Relaxed structures from a DFT study of interstitial Au in HfZrO4 (Cmmm)

They can include metastable forms and reference structures, such as a clean host or a free molecule. Learned potentials proposed many of the starting structures, and made any amorphous part.

A periodic cell (AuHf12O48Zr12, charge -5, atomic moments summing to 1.4 μB), relaxed in r2SCAN with forces of up to 0.28 eV/Å left:
73
Lattice="6.855 -6.8707 0 -6.855 -6.8707 0 0 0 -9.7154" pbc="T T T"
O -1.437 -10.303 -9.667
Hf -6.75 -6.834 -9.712
O 4.845 -6.827 -9.664
O 1.301 -10.715 -9.539
O -2.04 -6.669 -9.504
O 2.112 -6.407 -9.543
O -1.405 -3.597 -9.504
Zr -0.017 -10.318 -8.117
O -3.481 -8.925 -8.139
O 3.365 -8.925 -8.135
O 0.043 -8.206 -8.136
Zr -3.483 -6.771 -8.105
Zr 3.419 -6.813 -8.113
Zr 0.033 -3.491 -8.1
O 0.034 -1.339 -8.138
O -0.052 -12.466 -8.031
O 0.04 -5.555 -8.018
O -3.482 -4.709 -8.014
O 3.46 -4.663 -8.03
O -1.367 -10.252 -6.472
Hf -3.403 -10.186 -6.477
O 1.322 -10.245 -6.478
Hf 3.412 -10.228 -6.478
O -4.818 -6.873 -6.478
O -2.093 -6.918 -6.477
Hf -0.005 -6.906 -6.478
O 2.085 -6.886 -6.476
O 4.775 -6.88 -6.479
O 1.371 -3.389 -6.478
O -1.356 -3.342 -6.476
Hf -0.043 -0.074 -6.477
O -0.051 -12.467 -4.928
Zr -3.481 -6.772 -4.855
O 0.037 -5.553 -4.941
O -3.489 -4.707 -4.937
O 3.458 -4.664 -4.925
Zr 0.035 -3.491 -4.852
Zr -0.009 -10.316 -4.841
O -3.484 -8.925 -4.813
O 3.364 -8.926 -4.818
O 0.046 -8.206 -4.819
Zr 3.424 -6.815 -4.838
O 0.036 -1.337 -4.814
O -2.042 -6.662 -3.451
O -1.406 -3.594 -3.451
O 1.294 -10.729 -3.407
O 2.11 -6.407 -3.414
O -1.437 -10.308 -3.292
O 4.846 -6.826 -3.287
Hf 3.34 -10.268 -3.167
O -4.696 -6.862 -3.187
Hf 0.068 -6.869 -3.171
Hf -6.746 -6.825 -3.242
O 1.25 -3.402 -3.187
Hf 3.304 -3.433 -3.239
O -0.043 -12.423 -1.615
Zr -0.161 -10.317 -1.625
O 4.417 -9.196 -1.617
O -3.499 -8.982 -1.621
Au 1.708 -8.559 -1.618
O -1.01 -7.933 -1.623
Zr -2.997 -6.937 -1.62
Zr 3.565 -6.819 -1.618
O -0.125 -5.442 -1.618
O -3.32 -4.821 -1.619
O 3.451 -4.711 -1.619
Zr -0.452 -3.327 -1.619
O 0.051 -1.28 -1.621
Hf 3.341 -10.263 -0.07
O -4.699 -6.862 -0.051
Hf 0.068 -6.868 -0.072
O 1.251 -3.399 -0.05
Hf 3.302 -3.43 0

A periodic cell (AuHf12O48Zr12, charge -4, atomic moments summing to 0.7 μB), relaxed in r2SCAN with forces of up to 0.20 eV/Å left:
73
Lattice="6.855 -6.8707 0 -6.855 -6.8707 0 0 0 -9.7154" pbc="T T T"
O 4.751 -6.932 -9.659
Hf -0.06 -6.844 -9.71
O -1.283 -10.277 -9.632
O -2.171 -6.783 -9.631
O -1.253 -3.497 -9.649
O 0.068 -12.409 -8.097
Zr 0.104 -10.279 -8.097
O -3.432 -8.965 -8.098
O 3.449 -9.022 -8.095
O -0.001 -8.171 -8.098
Zr -3.55 -6.863 -8.095
Zr 3.379 -6.899 -8.096
O 0.01 -5.517 -8.094
O -3.484 -4.787 -8.098
O 3.394 -4.779 -8.096
Zr 0.132 -3.433 -8.098
O 0.036 -1.329 -8.097
O -1.285 -10.274 -6.562
O -2.17 -6.785 -6.566
Hf -3.329 -10.296 -6.477
O 2.021 -6.952 -6.458
O 4.752 -6.933 -6.535
Hf 6.781 -6.86 -6.468
Hf -0.057 -6.847 -6.487
Hf -3.359 -3.483 -6.468
O -1.253 -3.498 -6.545
O 1.414 -10.229 -6.421
O -4.821 -6.92 -6.423
O 1.406 -3.423 -6.435
O 3.63 -4.826 -5.065
O 3.829 -9.094 -4.966
O -0.52 -8.109 -5.03
O -0.054 -12.391 -4.943
Zr -3.414 -7.006 -4.874
O 0.003 -5.502 -4.885
O -3.356 -4.839 -4.889
Zr 0.009 -3.355 -4.87
Zr 0.009 -10.178 -4.793
O -3.428 -9.077 -4.82
Zr 3.366 -6.966 -4.781
O -0.005 -1.281 -4.833
Hf 0.017 -13.539 -3.241
O 1.404 -10.892 -3.239
O -1.396 -10.475 -3.24
Au 1.645 -8.525 -3.238
O -4.761 -6.907 -3.241
O 4.85 -6.852 -3.239
O -2.134 -6.807 -3.236
Hf -0.133 -6.736 -3.243
O 2.373 -5.844 -3.24
Hf 3.36 -3.889 -3.241
Hf -3.339 -3.555 -3.236
O -1.275 -3.555 -3.239
O 1.349 -3.375 -3.24
Zr 0.015 -10.178 -1.688
O -3.426 -9.076 -1.657
Zr 3.367 -6.966 -1.697
Zr -3.425 -7.003 -1.605
O 0.007 -5.503 -1.596
O -3.357 -4.838 -1.586
Zr 0.009 -3.355 -1.609
O 0 -1.281 -1.647
O -0.056 -12.391 -1.537
O 3.832 -9.094 -1.512
O -0.511 -8.113 -1.443
O 3.628 -4.825 -1.415
O 1.416 -10.23 -0.057
O -4.823 -6.919 -0.052
Hf -3.327 -10.295 -0.002
O 2.021 -6.953 -0.02
Hf 6.78 -6.858 -0.013
Hf -3.359 -3.48 -0.006
O 1.406 -3.427 -0.044

A periodic cell (AuHf12O48Zr12, charge -4, atomic moments summing to 2.2 μB), relaxed in r2SCAN with forces of up to 0.18 eV/Å left:
73
Lattice="6.855 -6.8707 0 -6.855 -6.8707 0 0 0 -9.7154" pbc="T T T"
O -1.305 -10.237 -9.643
O 4.753 -6.949 -9.642
O -2.137 -6.835 -9.632
O -1.271 -3.476 -9.632
O 0.073 -12.427 -8.096
Zr 0.074 -10.307 -8.096
O -3.454 -8.959 -8.098
O 3.425 -9.007 -8.097
O 0.022 -8.18 -8.098
Zr 3.373 -6.881 -8.097
Zr -3.548 -6.845 -8.097
O 0.04 -5.538 -8.096
O -3.449 -4.779 -8.097
O 3.373 -4.76 -8.096
Zr 0.145 -3.472 -8.097
O 0.046 -1.356 -8.097
O -1.305 -10.237 -6.551
O 4.753 -6.951 -6.551
O -2.138 -6.841 -6.561
O -1.271 -3.478 -6.562
Hf -3.353 -10.277 -6.474
Hf -0.032 -6.877 -6.474
Hf 6.799 -6.91 -6.473
Hf -3.374 -3.44 -6.474
O 1.405 -10.236 -6.449
O -4.795 -6.929 -6.417
O 2.042 -6.948 -6.448
O 1.386 -3.386 -6.417
O -0.143 -12.373 -5.058
O 3.598 -4.813 -5.062
O 3.841 -9.088 -4.939
O -0.399 -8.101 -4.942
Zr -3.357 -7.022 -4.864
O 0.008 -5.47 -4.932
O -3.417 -4.847 -4.932
Zr -0.058 -3.293 -4.861
Zr 0.022 -10.232 -4.798
O -3.421 -9.079 -4.799
Zr 3.428 -6.949 -4.796
O 0.012 -1.238 -4.801
Hf 0.119 -13.31 -3.24
O 1.163 -11.303 -3.237
O -1.415 -10.442 -3.24
Au 1.718 -8.586 -3.237
O -4.719 -6.938 -3.238
O 4.867 -6.75 -3.239
O -2.074 -6.729 -3.241
Hf 0.012 -6.61 -3.241
O 2.3 -5.875 -3.241
Hf 3.328 -3.876 -3.24
Hf -3.438 -3.703 -3.24
O -1.338 -3.592 -3.24
O 1.308 -3.38 -3.239
Zr 0.019 -10.234 -1.68
O -3.42 -9.079 -1.677
Zr 3.428 -6.951 -1.683
O 0.011 -1.238 -1.677
Zr -3.353 -7.022 -1.615
Zr -0.061 -3.294 -1.618
O 3.843 -9.088 -1.54
O -0.403 -8.1 -1.535
O 0.007 -5.471 -1.548
O -3.414 -4.847 -1.548
O -0.146 -12.373 -1.421
O 3.596 -4.813 -1.419
O -4.794 -6.931 -0.062
O 1.385 -3.39 -0.063
Hf -3.355 -10.278 -0.003
O 1.404 -10.24 -0.03
Hf -0.032 -6.876 -0.004
O 2.043 -6.949 -0.028
Hf 6.8 -6.909 -0.006
Hf -3.375 -3.441 -0.005

A periodic cell (AuHf12O48Zr12, charge +5), relaxed in r2SCAN with forces of up to 0.16 eV/Å left:
73
Lattice="6.855 -6.8707 0 -6.855 -6.8707 0 0 0 -9.7154" pbc="T T T"
O -1.394 -10.253 -9.667
Hf 3.343 -10.32 -9.665
Hf -6.786 -6.886 -9.66
O -4.727 -6.87 -9.653
Hf 0.08 -6.858 -9.668
O 4.817 -6.919 -9.666
O 1.296 -3.432 -9.653
Hf 3.353 -3.421 -9.66
O 0.025 -12.404 -8.087
Zr 0.023 -10.291 -8.087
O -3.449 -8.972 -8.087
O 3.333 -8.99 -8.085
O 0.089 -8.184 -8.085
Zr -3.295 -6.901 -8.087
Zr 3.4 -6.884 -8.087
O 0.014 -5.575 -8.087
O 3.397 -4.77 -8.086
O -3.446 -4.729 -8.084
Zr -0.138 -3.404 -8.085
O 0.017 -1.332 -8.087
O -1.394 -10.252 -6.509
Hf 3.342 -10.316 -6.503
Hf -6.785 -6.885 -6.513
O -4.729 -6.871 -6.519
Hf 0.083 -6.855 -6.503
O 4.817 -6.923 -6.509
O 1.295 -3.433 -6.519
Hf 3.352 -3.418 -6.513
O 1.279 -10.274 -6.397
O -2 -6.982 -6.419
O 2.145 -6.9 -6.397
O -1.431 -3.317 -6.417
O -0.017 -5.489 -4.965
O -3.414 -4.813 -4.963
O -0.062 -12.443 -4.861
Zr -0.204 -10.453 -4.915
Zr -3.473 -6.944 -4.902
Zr 3.627 -6.72 -4.914
O 3.484 -4.73 -4.861
Zr 0.04 -3.359 -4.898
O -3.476 -8.999 -4.844
O 0.045 -1.305 -4.845
O 3.205 -8.991 -4.567
O 0.217 -8.181 -4.568
O 1.342 -10.533 -3.231
O -1.383 -10.274 -3.227
Au 1.711 -8.589 -3.231
Hf -6.808 -6.902 -3.229
O 4.807 -6.9 -3.227
O -4.759 -6.807 -3.23
O -2.14 -6.685 -3.229
O 2.081 -6.642 -3.23
Hf -0.193 -6.425 -3.231
Hf -3.239 -3.876 -3.226
O -1.293 -3.617 -3.228
O 1.327 -3.496 -3.228
Hf 3.376 -3.401 -3.228
O 3.205 -8.993 -1.893
O 0.218 -8.181 -1.895
O -0.055 -12.443 -1.597
O -3.476 -9 -1.613
Zr -3.473 -6.946 -1.56
O 3.48 -4.732 -1.598
Zr 0.041 -3.36 -1.558
O 0.045 -1.304 -1.614
Zr -0.2 -10.452 -1.543
Zr 3.624 -6.723 -1.542
O -0.016 -5.492 -1.494
O -3.417 -4.814 -1.492
O 1.281 -10.272 -0.06
O 2.142 -6.903 -0.06
O -2.002 -6.986 -0.039
O -1.431 -3.323 -0.038

A periodic cell (AuHf12O48Zr12, charge +4, atomic moments summing to 0.9 μB), relaxed in r2SCAN with forces of up to 0.16 eV/Å left:
73
Lattice="6.855 -6.8707 0 -6.855 -6.8707 0 0 0 -9.7154" pbc="T T T"
O -4.824 -6.961 -9.67
Hf 6.804 -6.912 -9.714
O 1.392 -10.224 -9.65
O 4.729 -6.921 -9.627
O -1.312 -3.415 -9.629
O 0.005 -12.37 -8.198
O -3.461 -4.819 -8.164
Zr -0.065 -10.251 -8.115
O -3.418 -9.012 -8.068
O -0.037 -8.188 -8.073
Zr -3.384 -6.945 -8.121
Zr 3.259 -6.763 -8.133
O 0.049 -5.573 -8.088
O 3.369 -4.752 -8.089
Zr 0.165 -3.545 -8.139
O -0.02 -1.292 -7.939
O 3.599 -9.009 -7.799
Hf 0.191 -13.373 -6.487
O 1.262 -10.494 -6.461
O -1.359 -10.359 -6.453
Hf -3.408 -10.308 -6.452
O -2.088 -6.85 -6.458
Hf -0.038 -6.904 -6.46
O 2.05 -6.906 -6.46
O -4.708 -6.711 -6.452
O 4.778 -6.652 -6.457
O -1.365 -3.684 -6.457
Au -1.725 -1.733 -6.454
Hf -3.637 -3.843 -6.423
O 1.359 -3.435 -6.45
O -0.192 -1.336 -5.116
O 3.435 -9.057 -4.973
Zr -0.061 -10.265 -4.791
O -3.412 -9.022 -4.839
O -0.031 -8.199 -4.844
Zr -3.384 -6.959 -4.795
Zr 3.243 -6.788 -4.774
O 0.041 -5.587 -4.822
O 3.361 -4.765 -4.822
Zr 0.153 -3.579 -4.776
O 0.019 -12.392 -4.749
O -3.453 -4.842 -4.71
O -4.839 -6.988 -3.26
O 4.721 -6.923 -3.284
O -1.318 -3.421 -3.284
Hf -3.389 -10.317 -3.179
O -1.33 -10.324 -3.175
O 1.378 -10.249 -3.242
O -2.116 -6.895 -3.175
Hf -0.059 -6.91 -3.178
O 2.043 -6.917 -3.164
Hf 6.79 -6.873 -3.193
Hf -3.394 -3.427 -3.195
O 1.362 -3.41 -3.176
O -0.018 -12.461 -1.615
Zr 0.091 -10.31 -1.593
O -3.423 -8.992 -1.601
O 3.487 -9 -1.585
O -0.021 -8.218 -1.595
Zr -3.538 -6.898 -1.603
Zr 3.473 -6.898 -1.594
O -0.034 -5.553 -1.603
O -3.425 -4.75 -1.578
O 3.444 -4.785 -1.594
Zr -0.064 -3.442 -1.602
O -0.077 -1.339 -1.611
Hf -3.387 -10.299 -0.018
O -1.33 -10.316 -0.021
O -2.116 -6.888 -0.022
Hf -0.054 -6.89 -0.015
O 2.049 -6.928 -0.018
Hf -3.382 -3.463 -0.001
O 1.368 -3.425 -0.032

A periodic cell (AuHf12O48Zr12, charge +3), relaxed in r2SCAN with forces of up to 0.19 eV/Å left:
73
Lattice="6.855 -6.8707 0 -6.855 -6.8707 0 0 0 -9.7154" pbc="T T T"
O 1.393 -10.383 -9.671
O -2.077 -6.815 -9.65
O -1.305 -3.471 -9.647
O 0.014 -8.246 -8.23
Zr -3.547 -6.991 -8.158
Zr 0.185 -3.413 -8.159
O -0.002 -12.431 -8.103
Zr -0.054 -10.363 -8.126
O -3.456 -9 -8.114
O 3.397 -8.947 -8.138
Zr 3.484 -6.818 -8.146
O 0.214 -5.604 -8.09
O 3.426 -4.741 -8.086
O 0.083 -1.325 -8.112
O -3.237 -4.756 -7.815
Hf 0.221 -7.181 -6.559
Hf -0.004 -13.731 -6.498
Hf -3.401 -10.288 -6.462
O -1.35 -10.275 -6.468
O 1.268 -10.121 -6.492
O -2.048 -7.09 -6.486
O 2.182 -7.024 -6.462
O 4.801 -6.874 -6.492
O -4.774 -6.849 -6.497
Au -1.7 -5.137 -6.483
O 1.371 -3.427 -6.461
O -1.353 -3.184 -6.478
Hf 3.231 -9.97 -6.393
O -0.168 -5.52 -5.154
O 0.023 -12.409 -4.872
O -3.616 -4.669 -4.876
O 3.456 -4.714 -4.856
Zr -0.038 -10.335 -4.811
O -3.48 -8.95 -4.847
O 0.048 -8.203 -4.817
Zr -3.584 -6.862 -4.8
Zr 3.508 -6.78 -4.832
Zr 0.133 -3.291 -4.804
O 0.05 -1.279 -4.846
O 3.442 -8.899 -4.727
O -2.097 -6.801 -3.314
O 2.059 -6.767 -3.288
O -1.327 -3.463 -3.304
Hf -0.013 -13.69 -3.205
Hf -3.394 -10.265 -3.214
O -1.331 -10.294 -3.21
O 1.351 -10.294 -3.221
O -4.777 -6.858 -3.173
Hf -0.021 -6.883 -3.235
O 4.786 -6.843 -3.217
Hf -3.421 -3.462 -3.213
O 1.363 -3.45 -3.204
O -0.004 -8.159 -1.671
O -0.033 -5.533 -1.652
O 0.006 -12.4 -1.61
Zr 0.067 -10.295 -1.602
O -3.381 -8.956 -1.607
O 3.452 -8.987 -1.574
Zr 3.381 -6.855 -1.641
Zr -3.332 -6.847 -1.612
O -3.369 -4.745 -1.586
O 3.445 -4.749 -1.634
Zr -0.07 -3.431 -1.629
O -0.021 -1.321 -1.635
O 1.377 -3.418 -0.073
Hf -3.388 -10.333 -0.039
O -1.333 -10.303 -0.023
O 2.1 -6.854 -0.021
O 4.781 -6.853 -0.03
O -4.766 -6.825 -0.043
Hf 0.018 -6.815 -0.024
Hf -3.382 -3.396 -0.001
Hf -0.012 -0.012 -0.028

A periodic cell (AuHf12O48Zr12, charge +2, atomic moments summing to 0.9 μB), relaxed in r2SCAN with forces of up to 0.12 eV/Å left:
73
Lattice="6.855 -6.8707 0 -6.855 -6.8707 0 0 0 -9.7154" pbc="T T T"
Hf -3.416 -10.294 -9.689
O -1.33 -10.321 -9.659
Hf -6.846 -6.872 -9.693
O -4.78 -6.889 -9.702
O -2.09 -6.887 -9.704
Hf -0.01 -6.896 -9.705
O 4.772 -6.881 -9.67
O 1.374 -3.431 -9.704
O 0.046 -12.413 -8.093
Zr 0.105 -10.304 -8.097
O -3.414 -8.985 -8.094
O 3.409 -8.986 -8.109
O 0.037 -8.201 -8.085
Zr -3.4 -6.866 -8.092
Zr 3.342 -6.883 -8.097
O 0.018 -5.564 -8.079
O -3.427 -4.751 -8.114
O 3.401 -4.774 -8.101
Zr -0.008 -3.45 -8.103
O 0.005 -1.331 -8.1
O -1.326 -10.307 -6.525
O -4.782 -6.886 -6.489
O -2.078 -6.921 -6.465
Hf 0.002 -6.88 -6.475
O 4.777 -6.866 -6.535
Hf -3.398 -3.42 -6.489
O -1.318 -3.429 -6.49
O 1.372 -3.427 -6.492
Hf 3.437 -3.444 -6.502
Hf 0.008 -0.023 -6.505
O 1.361 -10.27 -6.417
O 2.092 -6.923 -6.413
O -0.045 -12.433 -4.879
Zr -0.096 -10.378 -4.907
O -3.411 -9.009 -4.851
Zr -3.484 -6.935 -4.887
Zr 3.557 -6.856 -4.906
O -0.029 -5.51 -4.916
O -3.399 -4.815 -4.943
O 3.502 -4.769 -4.881
Zr 0.062 -3.389 -4.896
O 3.62 -9.039 -4.837
O -0.052 -8.166 -4.76
O -0.007 -1.313 -4.846
Hf -3.217 -3.72 -3.262
Hf 0.01 -13.721 -3.231
O 1.382 -10.588 -3.236
O -1.337 -10.315 -3.245
Au 1.722 -8.593 -3.241
O -4.791 -6.867 -3.233
O 4.783 -6.872 -3.232
O -2.165 -6.724 -3.245
Hf -0.192 -6.595 -3.215
O 2.064 -6.598 -3.243
O -1.244 -3.592 -3.232
Hf 3.437 -3.466 -3.247
O 1.382 -3.449 -3.245
O 3.498 -9.021 -1.718
O -0.054 -12.418 -1.598
Zr -0.109 -10.33 -1.572
O -3.403 -9.003 -1.632
O -0.173 -8.147 -1.642
Zr -3.471 -6.927 -1.582
Zr 3.542 -6.81 -1.571
O -3.379 -4.806 -1.562
O 3.491 -4.754 -1.599
Zr 0.076 -3.381 -1.591
O 0.002 -1.307 -1.627
O -0.009 -5.501 -1.535
O 1.355 -10.264 -0.065
O 2.086 -6.917 -0.062
Hf -3.41 -3.435 -0.004
O -1.33 -3.394 -0.014

A periodic cell (AuHf12O48Zr12, charge +1), relaxed in r2SCAN with forces of up to 0.10 eV/Å left:
73
Lattice="6.855 -6.8707 0 -6.855 -6.8707 0 0 0 -9.7154" pbc="T T T"
O -1.36 -10.359 -9.651
Hf -6.807 -6.862 -9.714
O -2.04 -6.844 -9.711
O 4.796 -6.806 -9.652
O -1.375 -3.443 -9.711
Zr 0.117 -10.29 -8.153
Zr 3.321 -6.874 -8.15
O 0.278 -12.449 -8.12
O 3.355 -8.974 -8.125
O -3.448 -8.942 -8.138
O 0.078 -8.189 -8.127
Zr -3.376 -6.816 -8.132
O 0.037 -5.558 -8.094
O -3.452 -4.737 -8.09
O 3.166 -4.711 -8.112
Zr -0.039 -3.475 -8.132
O 0.034 -1.349 -8.138
Au 5.145 -5.159 -6.565
O 1.346 -10.289 -6.478
Hf 3.428 -10.256 -6.484
Hf -3.621 -10.097 -6.474
O -1.365 -10.039 -6.497
Hf -6.647 -7.069 -6.468
O 4.802 -7.144 -6.499
O -4.668 -7.004 -6.476
O -2.043 -6.861 -6.487
Hf 0.012 -6.906 -6.484
O 2.092 -6.871 -6.476
O -1.371 -3.433 -6.487
O 1.253 -3.29 -6.475
O 0.029 -5.561 -4.871
O -3.446 -4.735 -4.873
O 0.252 -12.456 -4.847
Zr 0.085 -10.31 -4.825
O 3.381 -8.966 -4.844
O -3.444 -8.941 -4.816
O 0.059 -8.198 -4.846
Zr 3.356 -6.859 -4.825
Zr -3.359 -6.816 -4.834
O 3.195 -4.709 -4.848
Zr -0.058 -3.478 -4.833
O 0.029 -1.354 -4.814
O -1.366 -10.364 -3.31
O 4.807 -6.801 -3.308
O 1.325 -10.269 -3.19
Hf 3.406 -10.294 -3.233
Hf -6.799 -6.856 -3.237
O -4.72 -6.881 -3.223
O -2.036 -6.85 -3.248
Hf 0.036 -6.872 -3.228
O 2.116 -6.896 -3.192
O -1.379 -3.446 -3.247
O 1.307 -3.409 -3.223
Hf 3.386 -3.438 -3.241
O -0.002 -12.411 -1.62
Zr -0.113 -10.31 -1.628
O -3.394 -8.981 -1.623
O 3.491 -8.965 -1.627
O -0.052 -8.199 -1.625
Zr -3.392 -6.878 -1.624
Zr 3.553 -6.854 -1.628
O 0.019 -5.541 -1.629
O 3.438 -4.753 -1.621
O -3.434 -4.75 -1.629
Zr -0.023 -3.415 -1.624
O -0.021 -1.312 -1.623
O 1.333 -10.267 -0.078
O 2.107 -6.896 -0.079
Hf 3.415 -10.299 -0.031
O -4.727 -6.892 -0.03
Hf 0.025 -6.863 -0.029
O 1.311 -3.406 -0.031
Hf 3.393 -3.434 0

A periodic cell (AuHf12O48Zr12, charge -1), relaxed in r2SCAN with forces of up to 0.13 eV/Å left:
73
Lattice="6.855 -6.8707 0 -6.855 -6.8707 0 0 0 -9.7154" pbc="T T T"
O 1.307 -3.426 -9.691
Au 1.974 -8.663 -8.67
O -0.113 -12.451 -8.091
Zr -0.097 -10.38 -8.083
O -3.419 -8.988 -8.129
O -0.259 -8.133 -8.087
Zr -3.354 -6.899 -8.113
Zr 3.658 -6.771 -8.067
O -0.059 -5.501 -8.094
O -3.469 -4.814 -8.122
O 3.484 -4.744 -8.097
Zr -0.345 -3.332 -8.084
O -2.334 -2.432 -8.075
O 0.085 -1.294 -8.123
Hf 3.435 -10.29 -6.564
O -1.382 -10.334 -6.47
Hf -6.794 -6.889 -6.471
O -4.749 -6.879 -6.514
O -2.083 -6.823 -6.452
Hf 0.008 -6.797 -6.487
O 2.105 -6.745 -6.497
O 1.289 -3.412 -6.548
Hf 3.344 -3.402 -6.487
O 1.314 -10.497 -6.444
O 4.813 -6.872 -6.412
O -1.352 -3.732 -6.281
Zr 0.024 -10.337 -4.875
O -3.448 -8.967 -4.892
O 3.391 -8.972 -4.949
O 0.033 -8.223 -4.932
Zr 3.37 -6.857 -4.862
Zr -3.439 -6.827 -4.874
O -3.454 -4.751 -4.881
O 3.398 -4.742 -4.874
Zr 0.06 -3.493 -4.86
O 0.013 -1.361 -4.899
O 0.006 -12.462 -4.845
O 0.065 -5.604 -4.793
Hf -3.387 -10.292 -3.264
O -1.342 -10.298 -3.271
Hf -0.005 -6.981 -3.251
O -4.795 -6.899 -3.262
O -2.085 -6.947 -3.266
O 4.753 -6.889 -3.271
O 1.401 -3.455 -3.251
Hf -3.396 -3.411 -3.294
O -1.322 -3.394 -3.264
Hf -0.038 -0.058 -3.263
O 1.35 -10.271 -3.248
O 2.08 -6.943 -3.235
O -0.056 -12.468 -1.692
Zr -3.454 -6.872 -1.66
O 0.005 -5.578 -1.74
O -3.426 -4.785 -1.738
O 3.467 -4.747 -1.671
Zr 0.088 -3.456 -1.65
Zr -0.011 -10.34 -1.625
O -3.445 -8.986 -1.622
O 3.465 -9.002 -1.642
Zr 3.422 -6.885 -1.625
O 0.007 -1.345 -1.606
O 0.03 -8.212 -1.549
O -1.304 -3.737 -0.197
O 1.291 -10.683 -0.114
O -2.096 -6.793 -0.069
O 2.071 -6.538 -0.092
O -1.377 -10.325 -0.013
O -4.754 -6.863 -0.015
O 4.806 -6.874 -0.048
Hf -6.798 -6.849 -0.035
Hf -0.031 -6.71 -0.036
Hf -3.33 -3.543 -0.048
Hf 3.351 -3.455 -0.031

A periodic cell (AuHf12O48Zr12, charge -1), relaxed in r2SCAN with forces of up to 0.18 eV/Å left:
73
Lattice="6.855 -6.8707 0 -6.855 -6.8707 0 0 0 -9.7154" pbc="T T T"
O 1.286 -10.341 -9.674
O -4.751 -6.871 -9.704
Hf 0.041 -6.885 -9.703
O 2.088 -6.909 -9.68
Hf 3.359 -3.378 -9.691
O 1.271 -3.379 -9.611
O -0.014 -12.444 -8.096
Zr -0.078 -10.351 -8.095
O 3.453 -8.991 -8.092
O -3.459 -8.925 -8.097
O -0.024 -8.222 -8.099
Zr 3.46 -6.857 -8.108
Zr -3.414 -6.816 -8.097
O -0.061 -5.552 -8.097
O -3.417 -4.75 -8.093
O 3.456 -4.743 -8.096
Zr -0.16 -3.438 -8.095
O -0.077 -1.324 -8.093
O 1.277 -3.378 -6.589
O 1.287 -10.342 -6.519
Hf 3.375 -10.293 -6.45
Hf -3.488 -10.238 -6.505
O -4.755 -6.863 -6.492
O -2.064 -6.9 -6.474
Hf 0.031 -6.892 -6.496
O 2.079 -6.901 -6.54
Hf 0.006 -0.033 -6.472
O -1.395 -10.318 -6.446
O 4.776 -6.885 -6.435
O -1.388 -3.403 -6.387
O 3.067 -4.72 -5.072
O -0.015 -12.401 -4.892
Zr -0.017 -10.251 -4.874
O 3.16 -9.06 -4.87
O -0.005 -8.184 -4.857
Zr -3.389 -6.97 -4.88
O 0.049 -5.563 -4.9
O -3.458 -4.82 -4.881
Zr 0.118 -3.456 -4.877
O 0.25 -1.331 -4.89
O -3.412 -9.034 -4.821
Zr 3.387 -6.765 -4.836
Au 5.027 -8.237 -3.349
Hf 0.183 -13.526 -3.229
O 1.284 -10.485 -3.232
O -1.333 -10.197 -3.239
O -2.071 -6.865 -3.24
O 2.016 -6.939 -3.24
O -4.71 -6.828 -3.234
Hf -0.008 -6.821 -3.238
O 4.317 -5.635 -3.244
O -1.32 -3.673 -3.237
Hf 3.483 -3.739 -3.234
Hf -3.528 -3.603 -3.231
O 1.369 -3.497 -3.232
O -3.412 -9.038 -1.656
Zr 3.422 -6.797 -1.672
O -0.024 -12.4 -1.575
Zr -0.027 -10.248 -1.598
O 3.18 -9.059 -1.601
O -0.01 -8.182 -1.622
Zr -3.378 -6.973 -1.596
O 0.043 -5.559 -1.581
O -3.457 -4.821 -1.585
Zr 0.094 -3.441 -1.603
O 0.231 -1.323 -1.593
O 3.088 -4.739 -1.401
O 4.784 -6.901 -0.056
O -1.392 -3.399 -0.082
O -1.397 -10.314 -0.025
Hf 3.373 -10.289 -0.017
O -2.059 -6.897 -0.001
Hf 0.011 -0.042 0

A periodic cell (AuHf12O48Zr12, charge -2, atomic moments summing to 0.8 μB), relaxed in r2SCAN with forces of up to 0.17 eV/Å left:
73
Lattice="6.855 -6.8707 0 -6.855 -6.8707 0 0 0 -9.7154" pbc="T T T"
Hf 3.419 -3.477 -9.708
O -1.264 -3.437 -9.697
Au -1.973 -8.706 -8.165
O 0.145 -12.484 -8.117
Zr 0.111 -10.383 -8.117
O 3.447 -8.989 -8.121
O 0.334 -8.123 -8.112
Zr 3.342 -6.904 -8.12
Zr -3.702 -6.74 -8.116
O 0.102 -5.518 -8.116
O 3.477 -4.85 -8.122
O -3.419 -4.724 -8.118
Zr 0.374 -3.371 -8.118
O 2.306 -2.505 -8.114
O -0.06 -1.316 -8.122
O 1.423 -10.339 -6.466
O 4.768 -6.89 -6.518
Hf 6.81 -6.889 -6.483
Hf 0.024 -6.787 -6.484
O -2.056 -6.657 -6.464
Hf 3.431 -3.468 -6.544
Hf -3.322 -3.427 -6.49
O -1.26 -3.433 -6.547
O -1.29 -10.656 -6.381
O -4.796 -6.901 -6.41
O 2.112 -6.827 -6.432
O 1.372 -3.759 -6.281
O -0.015 -8.239 -4.958
Zr 0.02 -10.368 -4.896
O -3.362 -8.995 -4.933
O 3.495 -8.982 -4.891
Zr -3.35 -6.885 -4.888
Zr 3.483 -6.848 -4.867
O -3.39 -4.753 -4.867
Zr -0.036 -3.501 -4.874
O 0.007 -1.381 -4.912
O 0.057 -12.499 -4.83
O -0.007 -5.615 -4.781
O 3.473 -4.779 -4.828
Hf -3.414 -10.292 -3.268
O -1.316 -10.285 -3.26
O 1.381 -10.316 -3.266
Hf 3.417 -10.304 -3.263
O -2.045 -6.953 -3.259
Hf 0.038 -7.011 -3.263
O 2.113 -6.968 -3.263
O -4.716 -6.922 -3.265
O 4.831 -6.915 -3.261
O -1.364 -3.484 -3.259
O 1.362 -3.391 -3.263
Hf 0.079 -0.089 -3.264
O 0.072 -12.5 -1.698
Zr 3.481 -6.852 -1.656
O 0.006 -5.615 -1.742
O -3.404 -4.753 -1.663
O 3.467 -4.783 -1.71
Zr -0.036 -3.496 -1.652
Zr 0.024 -10.37 -1.625
O -3.369 -8.998 -1.603
O 3.493 -8.985 -1.634
O -0.015 -8.236 -1.561
Zr -3.353 -6.888 -1.634
O 0.009 -1.377 -1.611
O -1.287 -10.676 -0.152
O 1.367 -3.76 -0.237
O 1.421 -10.333 -0.052
O -4.795 -6.899 -0.106
O 2.112 -6.826 -0.091
O -2.049 -6.624 -0.075
O 4.769 -6.888 -0.009
Hf 6.81 -6.882 -0.04
Hf 0.026 -6.776 -0.036
Hf -3.322 -3.433 -0.034
